Calculations on C20H17ClN2O4 (space group P1, #1) (at 2 GPa) with HSE06+D3 yield a volume per atom of 8.8 Å^3/atom. Experiment gives C20H17ClN2O4 (P1) at ambient pressure a volume of 10.29 Å³/atom (296 K, diffraction).
With DFT-PBEsol, we obtain for In2Ga2Sn3 (space group P-1, #2) a volume per atom of 24.8 Å^3/atom.
Calculations on K2CdSiTe4 (space group I-42m) with DFT-PBEsol yield a volume per atom of 31.9 Å^3/atom.
Calculations on BaCu2O3 (space group Cmmm, #65) (+0.5% biaxial strain in the (001) plane) with SevenNet-0 (machine-learned potential) yield a volume per atom of 15.5 Å^3/atom.